Computed values

With r2SCAN, we obtain for a (1 0 0) slab of WFe₂Ni (I4̄m2) (t_film = 5.4 Å) a magnetic moment per atom of 1.2 μ_B/atom. Calculations on a neutral Ge-on-Ir antisite (site 2 of 3) in La2FeIr4Ge3 (P-4m2) (30-atom cell) with PBEsol (remark: not the ground state) yield a DOS within ~0.4 eV of E_F of 0.662 states/eV per atom, a near-E_F spin polarization of -9.88 %, a total spin magnetic moment of the cell of 7.566 Bohr magnetons and a maximum spin magnetic moment on a single atom of 2.542 Bohr magnetons. Calculations on Ti₂Mo₃Si₄ (P2₁/c) with AM05 (remark: doubtful: it includes the strain energy of another functional's geometry) yield an E_f of -0.7 eV atom⁻¹. Calculations on neutral Va(La) in La₂ScRh₄P₃ (P4̄m2) (30-atom simulation cell, with respect to the elemental phases) with r2SCAN yield an E_form of 3.8 eV. Calculations on a (1 0 0) slab of CdZnSe₂ (Pmn2₁) (t_film = 4.1 Å) with r2SCAN yield an electron affinity of 3.4 eV. With HSE03, we obtain for the (100) surface of Pb3SeTe2 (Pmmn) (6.7 Å film) a computed energy band gap of 0.0 eV. With DD-r2SCANH, we obtain for Pb substituting for Sc (site 2 of 2) in YSc4In2N7 (C2/m) (1 in 8) a computed widest band gap in the vicinity of the Fermi level of 1.015 eV, a computed occupied-unoccupied gap of 0.720 eV, a total spin magnetic moment of the cell of 1 Bohr magnetons and a maximum spin magnetic moment on a single atom of 0.199 Bohr magnetons. With HSE06, we obtain for neutral Co(Cu) (next to 3 Al, 2 Co, 2 Cu and 2 Ti) in Ti₂CoCu₃Al₂ (Pm) (32-atom simulation cell, with respect to the elemental phases) (remark: doubtful: it includes the strain energy of another functional's geometry) an E_form of 0.4 eV. With HSE06, we obtain for Ca2GeS4 (Ama2) a computed widest band gap in the vicinity of the Fermi level of 3.619 eV and a computed occupied-unoccupied gap of 3.619 eV. Calculations on the (11-20) surface of MgSc2N (P63/mmc) (4.8 Å film) with HSE06 yield a vacuum work function of 3.3 eV. Calculations on AgAlS₂ (silver thioaluminate) (P3m1) with MN15 yield a computed widest band gap in the vicinity of the Fermi level of 4.700 eV and a computed occupied-unoccupied gap of 4.700 eV. Experiment gives AgAlS2 (I-42d) a band gap of 3.13 eV (single crystal, room-temperature gap). Calculations on Y₈GeP₃Te₄ (R3̄m) with PBEsol yield a DOS within ~0.4 eV of E_F of 0.317 states/eV per atom.